DFT results

Zn₂SnCdTe₄ (space group C2/m); DFT (PBEsol); density of states within about 0.2 eV of the Fermi level 0.170 states/eV per atom
NaClF (space group I4/mmm), -0.8% biaxial strain in the (110) plane; mBEEF; hole mass (harmonic mean over directions) 1.904 m_e
VAu₂BaSe₄ (space group I222), collinear AFM, moments changing sign from one (110) plane to the next; hybrid DFT (HSE06) (remark: doubtful: it includes the strain energy of another functional's geometry); energy relative to the ferromagnetic start -2.88 meV per V atom
Al₂In₃B₃P₈ (space group P222), (010) in-plane biaxial strain of +1%; hybrid DFT (HSE06); theoretical smallest direct gap 1.356 eV
Ti₆SiC₂ (space group P6̄); DFT (PBEsol); formation energy -0.57 eV per atom
WB (space group I4₁/amd), constrained to the MnB lattice; DFT (PBEsol); density of states within about 0.2 eV of the Fermi level 0.218 states/eV per atom; shear modulus (Hill average) 441.4 GPa; Young's modulus (Hill average) 1138 GPa; elastic constant C11 1251 GPa; elastic constant C12 701.6 GPa; elastic constant C13 652.4 GPa [measured: unstrained WB (β, orthorhombic Bf CrB-type, Cmcm): Young's modulus 608 GPa]
CoTaSi (space group R3̄m); DFT (PBEsol); lowest optical phonon at the zone centre (negative if imaginary) 142.6 cm⁻¹
AlGaMgS₃Se (space group Cm); DFT (PBEsol); volume 22.4 Å³ per atom
Cs2LaYO4 (space group P2/m); DFT (r2SCAN); hole mass (harmonic mean over directions) 1.106 m_e; median energy of the optical transitions 9.400 eV
Zr₂MoSe₃Te₃ (space group P3m1); rev-vdW-DF2; volume 25.2 Å³ per atom
PbS₂O₈ (space group C2/m); HSE06+BSE; median energy of the optical transitions 7.019 eV
MgB12, sheet; DFT (LDA); work function 5.92 eV
CoNiGa2 (space group Pm); WC; density of states within about 0.2 eV of the Fermi level 0.507 states/eV per atom; mean Fermi velocity 4.066 10⁵ m/s
WNbS₂Se₂ (space group P3̄m1); HSE06+D3(BJ); volume 18.5 Å³ per atom
AlCuIrZr (space group P4/nmm); DFT (r2SCAN); density of states within about 0.4 eV of the Fermi level 0.433 states/eV per atom; energy relative to the F-43m order 75.01 meV/atom
NaTlBr2Cl2 (space group Cm); DFT (LDA) (remark: doubtful: it includes the strain energy of another functional's geometry); formation energy -1.18 eV per atom
Hf₅C₄O (space group R3̄m), uniaxial strain ε = -1% along [112̄0]; DFT (PBEsol); density of states within about 0.2 eV of the Fermi level 0.269 states/eV per atom; energy relative to the unstrained cell 1.631 meV/atom; uniaxial stress, positive in tension -4.268 GPa
RbBaHgBi (space group F-43m); DFT (PBEsol) (remark: doubtful); mean electronic relative permittivity 19.82; long-wavelength refractive index (mean over directions) 4.452
Au5In2Sn (space group I4/mmm); DFT (r2SCAN); density 13.77 g/cm³; mean distance to the nearest neighbour 2.856 Å; lattice constant a 7.504 Å; lattice constant c 5.713 Å; mean distance from the Au site to its 10 nearest neighbours 2.982 Å
Rb3Nb2S11 (space group C2/c); PET-OMAD-S (machine-learned potential); bulk modulus 12 GPa
Rh₃HfB (space group Pm3̄m); DFT (PBEsol); volume 13.6 Å³ per atom
AuAgLa₂O₄ (space group P1̄), uniaxial strain ε = +1% along [010]; DFT (PBEsol); mean electron effective mass 0.55 electron masses
Al₇GaP₂As₆ (space group Pm); hybrid DFT (HSE06); theoretical band gap 2.09 eV
B-type Sc2O3 (space group C2/m); DFT (r2SCAN); volume 11.1 Å³ per atom [measured: Sc2O3 (Ia-3): volume 11.96 Å³/atom (diffraction)]